Simulation summary

Experiment gives unstrained Cu2ZnGeS4 (I-4) a refractive index of 2.65 (at 886 nm, variable-angle spectroscopic ellipsometry). Calculations on kesterite Cu2ZnGeS4 [I-4] (-3% uniaxial strain along [110]) with r2SCAN yield an onset of the high-absorption region (α ≥ 10/μm) of 1.841 eV, a reflectance R at λ = 589 nm of 29.57 %, a real refractive index (589 nm) of 3.093, an extinction coefficient at 589 nm of 0.902, a real refractive index (193 nm) of 2.759 and an extinction coefficient at 193 nm of 1.458.
With DSH, we obtain for magnesium aluminium oxide spinel [Fd3̄m, cubic] (+1.5% uniaxial strain along [111], other dimensions held) (remark: doubtful: the k-mesh, or the interpolation on it, may be too coarse) an onset of the high-absorption region (α ≥ 10/μm) of 8.996 eV.
Calculations on LiNaK₄B₂P₄ [Cm, monoclinic] with v2-sregTM yield an onset of the high-absorption region (α ≥ 10/μm) of 2.461 eV, a reflectance R at λ = 589 nm of 23.68 %, a real refractive index (589 nm) of 2.895, an extinction coefficient at 589 nm of 0.029, a real refractive index (193 nm) of 1.688 and an extinction coefficient at 193 nm of 1.369.
Calculations on vanadium(V) sulfide [Pmmn, orthorhombic] with B3PW91 yield an onset of the high-absorption region (α ≥ 10/μm) of 1.934 eV, a reflectance R at λ = 589 nm of 40.03 %, a real refractive index (589 nm) of 4.045, an extinction coefficient at 589 nm of 1.236, a real refractive index (193 nm) of 1.288 and an extinction coefficient at 193 nm of 1.783.
Calculations on HgCdBe₆Se₈ [F4̄3m, cubic] with HSE06 yield an onset of the high-absorption region (α ≥ 10/μm) of 3.909 eV, a reflectance R at λ = 589 nm of 18.84 %, a real refractive index (589 nm) of 2.534, an extinction coefficient at 589 nm of 0.000, a real refractive index (193 nm) of 3.456 and an extinction coefficient at 193 nm of 1.651.
Calculations on Bi₂GeN₂O₂ [P3̄m1, trigonal] with SCAN yield an onset of the high-absorption region (α ≥ 10/μm) of 2.232 eV, a reflectance R at λ = 589 nm of 31.14 %, a real refractive index (589 nm) of 3.491, an extinction coefficient at 589 nm of 0.327, a real refractive index (193 nm) of 1.675 and an extinction coefficient at 193 nm of 1.694.
Experiment gives CdSiP2 (I-42d) a refractive index of 3.414 (at 632.8 nm, in the basal plane, 300 K). Calculations on cadmium silicon diphosphide [P4̄m2, tetragonal] with mTASK yield an onset of the high-absorption region (α ≥ 10/μm) of 3.459 eV, a reflectance R at λ = 589 nm of 23.89 %, a real refractive index (589 nm) of 2.901, an extinction coefficient at 589 nm of 0.163, a real refractive index (193 nm) of 2.138 and an extinction coefficient at 193 nm of 2.447.
Calculations on Ba2GeS3 [C2/c] with SOGGA yield an onset of the high-absorption region (α ≥ 10/μm) of 2.682 eV, a reflectance R at λ = 589 nm of 26.42 %, a real refractive index (589 nm) of 3.115, an extinction coefficient at 589 nm of 0.000 and an extinction coefficient at 193 nm of 1.627.